compound, symmetry, system, observed, functional, volume [Å³ per atom]
MgZnO2, Cm, -, -, MACE-MPA-0 (machine-learned potential), 12.3
TlInAsBr, Fmmm, -, -, PBE, 31.0
C54-titanium disilicide, -, +1.5% axial strain in the [100] direction, unstrained TiSi2 (Fddd): volume 14.14 Å³/atom (diffraction), PBE, 14.4
YAgSi, P-62m, -, -, r2SCAN, 20.0
GeSb2S2Te2, R3m, +1% isotropic strain within the (0001) plane, -, rVV10, 28.5
dicesium trisulfide (Cs2S3), Cmc21, -, volume 34.21 Å³/atom (diffraction), PBEsol, 32.9
Pt, Fm-3m, -, volume 15.09 Å³/atom (diffraction), PBE, 15.6
Sr3Mo2O9, R-3c, pressurized to 1.5 GPa, -, LDA, 12.3
W3MoO12, Pmm2, +0.8% isotropic strain within the (001) plane, -, PET-MAD-S 1.6 (machine-learned potential), 14.1
molybdenum (Mo), -, -, volume 15.59 Å³/atom (diffraction), MS2, 15.5
tantalum(V) oxide (Ta2O5), I4/mmm, pressurized to 7.5 GPa, Ta2O5 (Pmmm) at ambient pressure: volume 12.73 Å³/atom (diffraction), PBEsol, 18.0
hcp osmium, -, +1% isotropic strain within the (11-20) plane, unstrained Os (P63/mmc): volume 13.98 Å³/atom (diffraction), LDA, 14.0